DFT results

orthorhombic Ba2PdO3 (Immm, #71); HSE06; calculated direct band gap 2.13 eV
orthorhombic barium metasilicate (BaSiO3) (Cmc21, #36); HSE06; calculated direct band gap 5.79 eV
trigonal Mg2InTe2I3 (P3m1, #156); HSE06; calculated direct band gap 1.94 eV
Li14Cd4O9 (C2/m); HSE06; calculated direct band gap 0.61 eV; calculated density 3.93 g/cm^3; E_hull (compound itself excluded from the hull) 41 meV/atom
tetragonal lutetium tellurate (Lu2TeO6) (P42/mnm, #136); HSE06; calculated direct band gap 4.70 eV; calculated fundamental gap including spin–orbit effects 4.70 eV; calculated density 8.10 g/cm^3; E_hull (compound itself excluded from the hull) 52 meV/atom
monoclinic NaB2F7 (P21, #4); r2SCAN+rVV10; calculated direct band gap 9.19 eV
tetragonal HgBeBr4 (P-42c, #112); HSE06+D3; calculated direct band gap 3.18 eV; calculated density 5.08 g/cm^3; E_hull (compound itself excluded from the hull) 8 meV/atom
orthorhombic tellurium dioxide (TeO2) (Fdd2, #43); HSE06; calculated direct band gap 5.18 eV; vs experiment: TeO2 (alpha-TeO2 (paratellurite), P41212): smallest direct gap = 3.79 eV (powder, diffuse reflectance spectroscopy)
monoclinic Li3(N3)2Cl (C2/m, #12); r2SCAN+rVV10; calculated direct band gap 4.79 eV
SrZn(CN2)2 (Cmcm); HSE06; calculated direct band gap 4.42 eV
tetragonal sodium tetrachlorogallate (NaGaCl4) (I-4, #82); r2SCAN+rVV10; calculated direct band gap 5.17 eV
hexagonal SrHgO2 (P63/mmc, #194); HSE06; calculated direct band gap 4.03 eV; calculated fundamental gap including spin–orbit effects 4.01 eV; calculated density 6.52 g/cm^3; E_hull (compound itself excluded from the hull) -193 meV/atom
cubic RhAsTe (P213, #198); HSE06; calculated direct band gap 1.38 eV; calculated fundamental gap including spin–orbit effects 0.97 eV
orthorhombic Cs2GeBrCl3 (Aem2, #39); HSE06; calculated direct band gap 2.86 eV
LiBiO2 (Pccm); HSE06; calculated direct band gap 3.22 eV
rhombohedral Rb4BaSb2 (R-3m, #166); HSE06; calculated direct band gap 1.21 eV
rhombohedral tungsten trioxide (WO3) (R3c, #161); LDA; calculated direct band gap 1.85 eV; vs experiment: WO3 (P21/c): smallest direct gap = 3.5 eV (direct optical gap, photoelectrochemical)
ScVN2 (P63/mmc); HSE06; calculated direct band gap 0.58 eV
monoclinic Cs3K2ThP3 (C2/m, #12); HSE06; calculated direct band gap 1.60 eV
α-cuprous aluminum tetrachloride; r2SCAN+rVV10; calculated direct band gap 3.24 eV; vs experiment: optical gap = 4.3 eV (powder, diffuse reflectance edge)
monoclinic Pb3In2Se6 (C2/m, #12); HSE06; calculated direct band gap 0.94 eV
monoclinic SiClF2 (P21/c, #14); HSE06; calculated direct band gap 2.92 eV
BaSrO2 (R-3m); HSE06+D3; calculated direct band gap 3.92 eV; calculated density 5.81 g/cm^3; E_hull (compound itself excluded from the hull) 21 meV/atom
rhombohedral PaReO6 (R-3, #148); HSE06; calculated direct band gap 2.88 eV